Computed values

| formula | symmetry | experiment | theory | calculated electronic band gap [eV] |
|---|---|---|---|---|
| bismuth disulfide | Cmc21, #36 | BiS2 (C2/m): optical gap = 1.1 eV (at an unstated temperature, by UV-Vis-NIR spectroscopy) | hybrid DFT (HSE06) | 1.7 |
| ordered Mg0.5Cd0.5S | P-4m2, #115 | - | hybrid DFT (HSE06) | 3.2 |
| Ca2PbSnSe4 | Imm2 | - | hybrid DFT (HSE06) | 0.8 |
| Ca2AsN | I4/mmm | - | DFT (r2SCAN) | 0.0 |